First-principles data

We ran vdW-DF2 on lacunar spinel Mo₄GaS₈ (F-43m) and found that its Mo spin moment is 0.18 Bohr magnetons.
When Cd₁₂Ge₁₇B₈O₅₈ (P-4) is calculated with PBE+D3, the lattice parameter along the a axis is 15.052 angstrom and the lattice parameter c is 4.741 angstrom. Experiment gives Cd12Ge17B8O58 (P-4) a = 14.928, c = 4.697 Å (293 K, diffraction).